{"formula": "CaF2", "sg": "P-62m", "measured": "CaF2 (fluorite, Fm-3m): static permittivity 6.7 (at 640 kHz)", "xc": "PBEsol", "low-frequency dielectric constant": 14.4}
{"formula": "Hf2ZrS6", "sg": "No. 8", "case": "uniaxial [100] strain of +2%", "xc": "r2SCAN", "low-frequency dielectric constant": 33.2}
{"formula": "BaS3", "sg": "No. 41", "xc": "r2SCAN", "low-frequency dielectric constant": 9.3}
{"formula": "Na2YBiO4", "sg": "No. 10", "case": "P = 7.5 GPa", "xc": "PBEsol", "low-frequency dielectric constant": 25.2}
{"formula": "K3TaS2Se2", "sg": "No. 42", "xc": "r2SCAN", "low-frequency dielectric constant": 7.3}
{"formula": "KAgO2", "sg": "No. 15", "case": "+1.5% biaxial strain parallel to (001)", "xc": "r2SCAN+D4", "low-frequency dielectric constant": 6.2}
{"formula": "InAl3PAs3", "sg": "No. 25", "xc": "r2SCAN", "low-frequency dielectric constant": 11.0}
{"formula": "KN3", "sg": "No. 166", "case": "under +6.75% shear between [1-100] and [11-20]", "measured": "unstrained KN3 (I4/mcm): static permittivity 6.9", "xc": "PBEsol", "low-frequency dielectric constant": 4.6}
{"formula": "Na2CsNbO4", "sg": "I-42m", "case": "-1% biaxial strain in the (001) plane", "xc": "r2SCAN+D3(BJ)", "low-frequency dielectric constant": 6.2}
{"formula": "SrCaNBr", "sg": "No. 10", "xc": "PBEsol", "low-frequency dielectric constant": 17.0}
{"formula": "Cs2PdH6", "sg": "No. 225", "case": "P = 3 GPa", "xc": "r2SCAN", "low-frequency dielectric constant": 5.0}
{"formula": "CaSnO3", "sg": "No. 148", "case": "+2% biaxial strain parallel to (0001)", "measured": "unstrained CaSnO3 (perovskite, Pnma): static permittivity 14 (ceramic, 293 K, at 1 MHz)", "xc": "r2SCAN", "low-frequency dielectric constant": 10.8}
{"formula": "CsNa2SbO4", "sg": "No. 121", "xc": "PBEsol", "low-frequency dielectric constant": 7.0}
{"formula": "In2TeSSe", "sg": "No. 9", "xc": "PBEsol", "low-frequency dielectric constant": 9.3}
{"formula": "zinc-blende BeSe", "sg": "F-43m", "xc": "r2SCAN+D3(BJ)", "low-frequency dielectric constant": 7.4}
{"formula": "MgAl2GeN4", "sg": "No. 121", "xc": "r2SCAN", "low-frequency dielectric constant": 8.3}
{"formula": "LaInO3", "sg": "No. 194", "measured": "LaInO3 (orthorhombic perovskite, Pnma): static permittivity 23.7 (single crystal)", "xc": "PBEsol", "low-frequency dielectric constant": 23.0}
{"formula": "RbPtO6I", "sg": "No. 149", "case": "at the lattice parameters of KPtO6I", "xc": "r2SCAN", "low-frequency dielectric constant": 6.6}
{"formula": "Mg2PbSiAs4", "sg": "I-4", "xc": "PBEsol", "remark": "doubtful", "low-frequency dielectric constant": 17.5}
{"formula": "Sc2SSeH2", "sg": "No. 164", "xc": "PBEsol", "remark": "doubtful", "low-frequency dielectric constant": 21.3}
{"formula": "CsSnF2Br", "sg": "No. 8", "case": "uniaxial [010] strain of -0.75%", "xc": "PBEsol", "low-frequency dielectric constant": 13.0}
{"formula": "AgTlGeSe4", "sg": "No. 82", "case": "at the lattice parameters of AgInGeSe4", "xc": "r2SCAN", "remark": "doubtful", "low-frequency dielectric constant": 14.2}
{"formula": "MgCd3SeTeS2", "sg": "No. 38", "xc": "PBEsol", "remark": "doubtful", "low-frequency dielectric constant": 10.5}
{"formula": "Cd6HfO8", "sg": "No. 225", "case": "at the lattice parameters of Ca6HfO8", "xc": "r2SCAN+D3(BJ)", "remark": "doubtful", "low-frequency dielectric constant": 17.7}
{"formula": "Ca4BiTe2Br", "sg": "No. 139", "xc": "r2SCAN+D3(BJ)", "low-frequency dielectric constant": 12.7}
{"formula": "HfGe3Si2N8", "sg": "No. 160", "xc": "PBEsol", "low-frequency dielectric constant": 17.7}
{"formula": "MgZn3Se2STe", "sg": "Pm", "xc": "PBEsol", "remark": "doubtful", "low-frequency dielectric constant": 9.7}
{"formula": "Cu2ScAlSe4", "sg": "No. 121", "case": "+0.5% biaxial strain parallel to (001)", "xc": "PBEsol", "remark": "doubtful", "low-frequency dielectric constant": 11.3}
{"formula": "CdZn4S2Te3", "sg": "No. 8", "xc": "r2SCAN", "low-frequency dielectric constant": 10.4}
{"formula": "CsAg2YCl6", "sg": "No. 148", "xc": "PBEsol", "low-frequency dielectric constant": 7.3}
{"formula": "InGa3Al2N6", "sg": "C222", "xc": "PBEsol", "low-frequency dielectric constant": 10.3}
{"formula": "PbAlBHfSe6", "sg": "R3", "xc": "r2SCAN", "low-frequency dielectric constant": 19.6}